How well do first-principles methods describe CaCO3 (Ama2)?

Volume
- experiment: 12.22 Å³/atom (diffraction)
- experiment: 12.51 Å³/atom (293 K, diffraction)
- calculated, PBE0: 12.5 Å³/atom
- calculated, GGA-PBEsol: 12.23 Å³/atom
- calculated, PET-OMat-S (machine-learned potential): 12.84 Å³/atom
- calculated, GGA-PBE: 12.81 Å³/atom
- calculated, MACE-MPA-0 (machine-learned potential): 12.85 Å³/atom
- calculated, SevenNet-l3i5 (machine-learned potential): 12.89 Å³/atom
- calculated, r²SCAN: 12.25 Å³/atom
- calculated, HSE: 12.52 Å³/atom
- calculated, LDA: 11.35 Å³/atom